Computed values

* AlInPAs (space group No. 115): PBE atomic volume 25 A^3/atom
* VRuO₄ (space group No. 65): PBE atomic volume 10 A^3/atom
* GeBi₂Sb₂S₇ (space group No. 164): LDA atomic volume 23 A^3/atom
* Sr₂MgWO₆ (strontium magnesium tungstate) (space group No. 225), at 2 gigapascals: PBE atomic volume 13 A^3/atom
* RhCo2Al6 (space group P4/mmm), at 4 GPa: PBE atomic volume 15 A^3/atom
* NbW7 (space group P2/m): GFN1-xTB (tight binding) atomic volume 17 A^3/atom
* NaInO₂ (sodium indate) (space group No. 166), at 10 gigapascals: PET-MAD-S 1.6+D3(BJ) (machine-learned potential) atomic volume 11 A^3/atom
* KLuSn2O6 (space group P4/mmm): PBEsol atomic volume 13 A^3/atom
* Ag4SeTe (space group Pc), at 1.5 GPa: PET-OMat-S (machine-learned potential) atomic volume 22 A^3/atom
* ZrCuSi2 (space group P4/nmm): r2SCAN atomic volume 15 A^3/atom
* Sn₈PtPd (space group No. 21), uniaxially strained by -1.5% along [100]: PBEsol atomic volume 23 A^3/atom
* In (indium metal) (space group No. 139): PBE atomic volume 28 A^3/atom; vs lab value: volume = 26.14 Å³/atom (diffraction)
* 1T-TiS2 (space group P-3m1): rev-vdW-DF2 atomic volume 19 A^3/atom; vs lab value: volume = 19.14 Å³/atom (diffraction)
* AlCuAg (space group No. 12), (001) in-plane biaxial strain of -1.5%: PBEsol atomic volume 14 A^3/atom
* Pb4Bi2PN (space group Amm2): r2SCAN atomic volume 27 A^3/atom
* Ba2ZrTiO6 (space group P4/mmm), -2.4% biaxial strain in the (110) plane: SevenNet-0+D3(BJ) (machine-learned potential) atomic volume 14 A^3/atom